{"compound": "K2PuCl6", "space_group": "C2/m", "experiment": "volume 31.14 Å³/atom (diffraction)", "method": "HSE06", "V/N [Å³ per atom]": 33.7}
{"compound": "C3Ti3V", "space_group": "Cmcm", "method": "HSE06", "V/N [Å³ per atom]": 11.0}
{"compound": "Ni7Pd9", "space_group": "I4/mmm", "method": "HSE06", "theoretical bandgap [eV]": 0.00}
{"compound": "β-BaHfO8P2", "method": "SCAN", "E_form [eV atom⁻¹]": -3.20}
{"compound": "delafossite silver indium oxide", "space_group": "R-3m", "system": "under biaxial strain of -3% in the (11-20) plane, other dimensions fixed", "method": "PBEsol", "remark": "doubtful", "hole conductivity effective mass (directional harmonic mean) [m₀]": 0.691}
{"compound": "C2H8FN4O4P", "space_group": "Cc", "system": "at 1.5 GPa", "method": "HSE06+D3(BJ)", "theoretical smallest direct gap [eV]": 6.637}
{"compound": "PbO", "space_group": "F-43m", "method": "HSE06", "remark": "doubtful: it includes the strain energy of another functional's geometry", "E − E(P4/nmm) [meV per atom]": 300.6}
{"compound": "GeRuTa", "space_group": "P-6m2", "method": "r2SCAN", "electronic density of states near the Fermi level (within about 0.2 eV) [states/eV per atom]": 0.461, "average Fermi velocity [10⁵ m/s]": 6.286, "G_VRH [GPa]": 92.41, "isotropic Young's modulus in the Voigt–Reuss–Hill (VRH) scheme [GPa]": 245.3, "C11 [GPa]": 415.2, "C12 [GPa]": 236.2}
{"compound": "C6Ge2Si5Sn3", "space_group": "P3m1", "method": "PBEsol", "theoretical bandgap [eV]": 0.00}
{"compound": "AlInPSb", "space_group": "Pm", "method": "HSE06", "theoretical smallest direct gap [eV]": 0.819}
{"compound": "Fe3Ta2Ti", "space_group": "P4/mmm", "method": "MACE-MPA-0 (machine-learned potential)", "C44 [GPa]": 78.42, "Poisson's ratio (Voigt–Reuss–Hill average)": 0.327, "longitudinal sound velocity v_l (polycrystalline) [km s⁻¹]": 5.081, "polycrystalline shear wave velocity [km s⁻¹]": 2.577, "Debye temperature from elastic wave velocities [K]": 358.1}
{"compound": "TiRu6Al5", "space_group": "Cmmm", "method": "PBEsol", "theoretical bandgap [eV]": 0.00}
{"compound": "Al3LaMg4", "space_group": "P4/mmm", "system": "biaxially strained by -3% in the (100) plane", "method": "HSE06", "electronic density of states near the Fermi level (within about 0.2 eV) [states/eV per atom]": 0.287, "strain energy per atom [meV per atom]": 11.86, "avg. in-plane stress (+ = tension) [GPa]": -2.989}
{"compound": "Mg2Pb3S3Se2", "space_group": "Imm2", "method": "PBEsol", "theoretical smallest direct gap [eV]": 0.697}
{"compound": "La2Mn2O5", "space_group": "Pbam", "system": "under +3% shear between [001] and [010]", "method": "HSE06", "magnetization M [μB/atom]": 0.89}
{"compound": "CaFeSn", "space_group": "P4/nmm", "method": "MS-PBEl", "remark": "doubtful: it includes the strain energy of another functional's geometry", "E_form [eV atom⁻¹]": -0.18}
{"compound": "CaCu2Se2", "space_group": "P-3m1", "method": "r2SCAN", "theoretical bandgap [eV]": 1.17}
{"compound": "stibnite (antimony trisulfide)", "system": "biaxially strained by +1.5% in the (100) plane", "method": "r²SCAN+D3(BJ)", "m_e* [m₀]": 0.42}
{"compound": "AlPd3", "space_group": "Pm-3m", "system": "lattice fixed to that of Pd3Sn", "method": "PET-OMAD-S (machine-learned potential)", "longitudinal sound velocity v_l (polycrystalline) [km s⁻¹]": 4.165, "polycrystalline shear wave velocity [km s⁻¹]": 1.877, "Debye temperature from elastic wave velocities [K]": 251.8}
{"compound": "IrPt7", "space_group": "Fm-3m", "method": "PBEsol", "electronic density of states near the Fermi level (within about 0.4 eV) [states/eV per atom]": 1.439}
{"compound": "Al2AsP", "space_group": "P1", "method": "r2SCAN", "m_e* [m₀]": 0.31}
{"compound": "BiCa2NbO6", "space_group": "R3", "method": "MACE-MPA-0 (machine-learned potential)", "G_VRH [GPa]": 39.52, "isotropic Young's modulus in the Voigt–Reuss–Hill (VRH) scheme [GPa]": 103.6, "C11 [GPa]": 181.1, "C12 [GPa]": 85.03, "C13 [GPa]": 58.68, "C33 [GPa]": 101.4}
{"compound": "Na2HgSnSSe3", "space_group": "Cm", "method": "rev-vdW-DF2", "remark": "doubtful", "hole conductivity effective mass (directional harmonic mean) [m₀]": 1.017}
{"compound": "As2AuCs3K2", "space_group": "R-3m", "method": "PBEsol", "theoretical smallest direct gap [eV]": 1.334}